{"compound": "YSc5WO12", "space_group": "P1", "system": "-1% biaxial strain in the (001) plane", "method": "r2SCAN", "computed VBM–CBM gap [eV]": 3.68}
{"compound": "CaBi2ZrO6", "space_group": "R3", "system": "at 4.5 GPa", "method": "PBEsol", "computed VBM–CBM gap [eV]": 3.07}
{"compound": "V2Ir3", "space_group": "I4/mmm", "method": "HSE06", "computed VBM–CBM gap [eV]": 0.00}
{"compound": "Na3Ag3SbAs", "space_group": "R3m", "method": "GW (G₀W₀@r²SCAN)", "computed VBM–CBM gap [eV]": 0.62}
{"compound": "CsKBrI", "space_group": "R3m", "system": "-1% uniaxial strain along [0001]", "method": "HSE06", "computed VBM–CBM gap [eV]": 4.81}
{"compound": "Cu2ZnSiS4", "space_group": "Pc", "system": "+2.4% biaxial strain in the (100) plane, other dimensions held", "method": "PBEsol", "computed VBM–CBM gap [eV]": 1.42, "observed": "unstrained Cu2ZnSiS4 (orthorhombic, wurtzite-derived, Pmn21): band gap 3.04 eV"}
{"compound": "SiO2", "space_group": "P6322", "system": "+2.25% shear strain between [11-20] and [1-100]", "method": "TPSSh", "computed VBM–CBM gap [eV]": 6.81, "observed": "unstrained SiO2 (amorphous): band gap 8.8 eV (photoconductivity threshold taken as the gap)"}
{"compound": "wurtzite AlP", "space_group": "P63mc", "system": "at 0.5 GPa", "method": "rSCAN", "computed VBM–CBM gap [eV]": 2.28, "observed": "AlP (F-43m) at ambient pressure: band gap 2.5 eV"}